According to PBE+D3(BJ), BiAs3Se2Te4 (space group R3m) has a density of 6.849 g/cc, a mean nearest-neighbour (NN) spacing of 2.855 Å, a length of lattice vector a of 4.049 Å, a lattice parameter c of 56.47 Å and a mean bond length between the As site and its 6 nearest neighbours of 2.859 Å.
According to DFT (PBEsol), Sc2GeSiO7 (space group No. 8) has a density of 3.824 g/cc, a mean nearest-neighbour (NN) spacing of 1.753 Å, a lattice constant b of 8.613 Å, a lattice parameter c of 4.823 Å, a conventional unit-cell parameter β of 102.4 ° and a mean bond length between the Sc site and its 6 nearest neighbours of 2.120 Å.
According to DFT (LDA), VWO5 (space group No. 38) has a density of 6.139 g/cc, a mean nearest-neighbour (NN) spacing of 1.854 Å, a length of lattice vector a of 3.703 Å, a lattice constant b of 3.736 Å, a lattice parameter c of 12.31 Å and a mean bond length between the V site and its 5 nearest neighbours of 1.873 Å.
According to DFT (PBEsol), BAl3As3Sb (space group No. 46) has a density of 4.175 g/cc, a mean nearest-neighbour (NN) spacing of 2.293 Å, a length of lattice vector a of 7.869 Å, a lattice constant b of 7.923 Å, a lattice parameter c of 11.18 Å and a mean bond length between the B site and its 4 nearest neighbours of 2.201 Å.
According to DFT (PBE), indium (space group No. 225) has a density of 6.947 g/cc, a mean nearest-neighbour (NN) spacing of 3.386 Å, a length of lattice vector a of 4.788 Å and a mean bond length between the In site and its 12 nearest neighbours of 3.386 Å. In the lab, In (distorted ccp, I4/mmm) shows a density of 7.31 g/cm³.
According to r2SCAN+D3(BJ), Hf2Se3Te (space group P-3m1) has a density of 7.590 g/cc, a mean nearest-neighbour (NN) spacing of 2.715 Å, a length of lattice vector a of 3.784 Å, a lattice parameter c of 25.47 Å and a mean bond length between the Hf site and its 6 nearest neighbours of 2.716 Å.
According to DFT (LDA), TiSi (space group Cmmm) (started as Amm2) has a density of 4.565 g/cc, a mean nearest-neighbour (NN) spacing of 2.600 Å, a length of lattice vector a of 3.583 Å, a lattice constant b of 4.093 Å, a lattice parameter c of 3.767 Å and a minimum Ti–neighbor distance d_min of 2.600 Å. In the lab, TiSi (FeB type, Pnma) shows a density of 4.34 g/cm³.
At the DFT (r2SCAN) level, Ba2BiTaO6 (space group No. 123) shows a density of 7.956 g/cc, a mean nearest-neighbour (NN) spacing of 2.255 Å, a length of lattice vector a of 4.289 Å, a lattice parameter c of 8.629 Å and a mean bond length between the Bi site and its 6 nearest neighbours of 2.227 Å.
According to DFT (PBEsol), MnPt2Al (space group Fm-3m) has a density of 13.61 g/cc, a mean nearest-neighbour (NN) spacing of 2.655 Å, a length of lattice vector a of 6.131 Å and a mean bond length between the Pt site and its 8 nearest neighbours of 2.655 Å. Measurements on MnPt2Al (Fm-3m) find a = 6.24 Å (L2_1, some L1_0 phase present).
According to DFT (LDA), Li5ScN2Te (space group No. 123) has a density of 2.946 g/cc, a mean nearest-neighbour (NN) spacing of 2.090 Å, a length of lattice vector a of 4.081 Å, a lattice parameter c of 7.961 Å and a mean bond length between the Sc site and its 2 nearest neighbours of 2.090 Å.
At the DFT (PBE) level, Hf3Si3N8 (space group No. 166) shows a density of 7.907 g/cc, a mean nearest-neighbour (NN) spacing of 1.983 Å, a length of lattice vector a of 5.920 Å, a lattice parameter c of 15.19 Å and an average Hf-site bond length (first coordination sphere) of 2.101 Å.
According to PBE+D3(BJ), TiPtSe2Te2 (space group No. 6) has a density of 7.985 g/cc, a mean nearest-neighbour (NN) spacing of 2.579 Å, a length of lattice vector a of 5.948 Å, a lattice constant b of 3.731 Å, a lattice parameter c of 6.148 Å and a conventional unit-cell parameter β of 90.60 °.
At the DFT (PBE) level, hcp elemental silver shows a density of 10.01 g/cc, a mean nearest-neighbour (NN) spacing of 2.932 Å, a length of lattice vector a of 2.939 Å, a lattice parameter c of 4.782 Å and a mean bond length between the Ag site and its 12 nearest neighbours of 2.936 Å. Experimentally, Ag (P63/mmc) has a = 2.93, c = 4.79 Å (diffraction). Experimentally, Ag (cubic close-packed, Fm-3m) has a density of 10.5 g/cm³.
According to rev-vdW-DF2, ZnCl2 (space group C2/m) has a density of 3.552 g/cc, a mean nearest-neighbour (NN) spacing of 2.473 Å, a length of lattice vector a of 6.169 Å, a lattice constant b of 3.562 Å, a lattice parameter c of 6.157 Å and a conventional unit-cell parameter β of 109.7 °. Experimentally, ZnCl2 (phase not stated) has a density of 2.9 g/cm³ (298 K).
At the DFT (r2SCAN) level, Ge3ZrO8 (space group No. 65) shows a density of 6.106 g/cc, a mean nearest-neighbour (NN) spacing of 1.961 Å, a length of lattice vector a of 7.924 Å, a lattice constant b of 9.902 Å, a lattice parameter c of 3.030 Å and a mean bond length between the Ge site and its 8 nearest neighbours of 2.127 Å.
At the DFT (r2SCAN) level, In4Al2B2Sb3As5 (space group P1) shows a density of 5.265 g/cc, a mean nearest-neighbour (NN) spacing of 2.378 Å, a length of lattice vector a of 7.244 Å, a lattice constant b of 7.245 Å and a lattice parameter c of 8.205 Å.
At the DFT (PBEsol) level, CNb2 (space group No. 164) shows a density of 7.938 g/cc, a mean nearest-neighbour (NN) spacing of 2.180 Å, a length of lattice vector a of 3.109 Å, a lattice parameter c of 4.944 Å and a mean bond length between the Nb site and its 3 nearest neighbours of 2.180 Å. As measured, it has a density of 7.85 g/cm³ (Mo2C type, x-ray) and a = 3.128, c = 4.974 Å (Mo2C type, pseudohexagonal).
According to DFT (PBE), Cd2InC (space group No. 63) has a density of 6.667 g/cc, a mean nearest-neighbour (NN) spacing of 2.493 Å, a length of lattice vector a of 3.994 Å, a lattice constant b of 21.12 Å, a lattice parameter c of 4.153 Å and a mean bond length between the C site and its 6 nearest neighbours of 2.504 Å.
According to DFT (PBEsol), BaCd2S3 (space group No. 65) has a density of 4.694 g/cc, a mean nearest-neighbour (NN) spacing of 2.626 Å, a length of lattice vector a of 5.199 Å, a lattice constant b of 15.07 Å, a lattice parameter c of 4.139 Å and a mean bond length between the Ba site and its 8 nearest neighbours of 3.287 Å.
At the DFT (PBEsol) level, In3PSb2 (space group No. 156) shows a density of 5.452 g/cc, a mean nearest-neighbour (NN) spacing of 2.682 Å, a length of lattice vector a of 4.458 Å, a lattice parameter c of 10.95 Å and a mean bond length between the In site and its 4 nearest neighbours of 2.736 Å.
According to DFT (PBE), Ag2PbSnS4 (space group No. 12) has a density of 6.488 g/cc, a mean nearest-neighbour (NN) spacing of 2.721 Å, a length of lattice vector a of 12.78 Å, a lattice constant b of 3.933 Å, a lattice parameter c of 6.946 Å and a conventional unit-cell parameter β of 100.9 °.
At the DFT (PBE) level, AgBiO2 (space group No. 15) shows a density of 8.805 g/cc, a mean nearest-neighbour (NN) spacing of 2.240 Å, a length of lattice vector a of 6.953 Å, a lattice constant b of 6.796 Å, a lattice parameter c of 6.110 Å and a conventional unit-cell parameter β of 114.3 °.
At the DFT (PBEsol) level, Li3Pb (space group Fm-3m) shows a density of 5.242 g/cc, a mean nearest-neighbour (NN) spacing of 2.863 Å, a length of lattice vector a of 6.611 Å and a mean bond length between the Pb site and its 8 nearest neighbours of 2.863 Å. Experimentally, it has a density of 5.06 g/cm³ (β-Li3Bi type, X-ray density, X-ray diffraction) and a = 6.687 Å (diffraction).
At the DFT (PBE) level, corundum-type indium sesquioxide (space group No. 167) shows a density of 6.960 g/cc, a mean nearest-neighbour (NN) spacing of 2.156 Å, a length of lattice vector a of 5.578 Å, a lattice parameter c of 14.75 Å and a minimum In–neighbor distance d_min of 2.156 Å. When it is measured, the density is 7.311 g/cm³ (hexagonal) and a = 5.478, c = 14.51 Å (rhombohedral).
At the DFT (PBEsol) level, Au2Ag2In (space group P3m1) shows a density of 13.47 g/cc, a mean nearest-neighbour (NN) spacing of 2.876 Å, a length of lattice vector a of 2.970 Å, a lattice parameter c of 23.38 Å and a mean bond length between the Ag site and its 12 nearest neighbours of 2.924 Å.
According to r2SCAN+D3(BJ), ordered InSe0.5S0.5 (space group No. 62) has a density of 5.015 g/cc, a mean nearest-neighbour (NN) spacing of 2.556 Å, a length of lattice vector a of 16.75 Å, a lattice constant b of 3.944 Å and a lattice parameter c of 6.829 Å.
According to DFT (PBE), GeSb2Se4 (space group No. 119) has a density of 5.639 g/cc, a mean nearest-neighbour (NN) spacing of 2.835 Å, a length of lattice vector a of 5.732 Å, a lattice parameter c of 11.33 Å and an average Se-site bond length (first coordination sphere) of 2.858 Å.
At the DFT (PBEsol) level, Mn3Cu3HgAl5 (space group No. 99) shows a density of 7.189 g/cc, a mean nearest-neighbour (NN) spacing of 2.577 Å, a length of lattice vector a of 2.826 Å and a mean bond length between the Hg site and its 12 nearest neighbours of 2.824 Å.
At the DFT (PBEsol) level, ordered HgS0.5Se0.5 (space group No. 156) shows a density of 7.784 g/cc, a mean nearest-neighbour (NN) spacing of 2.593 Å, a length of lattice vector a of 4.257 Å, a lattice parameter c of 13.93 Å and a mean bond length between the Hg site and its 4 nearest neighbours of 2.609 Å.
At the DFT (PBEsol) level, LiPdGa2 (space group No. 225) (+0.8% biaxial strain in the (001) plane) shows a density of 7.392 g/cc, a mean nearest-neighbour (NN) spacing of 2.642 Å, a minimum first-shell coordination distance d_min of Pd of 2.642 Å, a longest Pd–neighbour distance in the first coordination sphere of 2.642 Å and a lattice strain perpendicular to the (001) planes of -1.171 %.
At the DFT (r2SCAN) level, ordered Zr0.8Hf0.2S2 (space group No. 71) shows a density of 4.704 g/cc, a mean nearest-neighbour (NN) spacing of 2.699 Å, a length of lattice vector a of 4.427 Å, a lattice constant b of 6.249 Å, a lattice parameter c of 22.05 Å and a mean bond length between the S site and its 4 nearest neighbours of 2.706 Å.
At the DFT (PBEsol) level, ordered HgTe0.25Se0.5S0.25 (space group No. 111) shows a density of 7.893 g/cc, a mean nearest-neighbour (NN) spacing of 2.629 Å, a length of lattice vector a of 6.184 Å, a lattice parameter c of 6.160 Å and a mean bond length between the Hg site and its 4 nearest neighbours of 2.676 Å.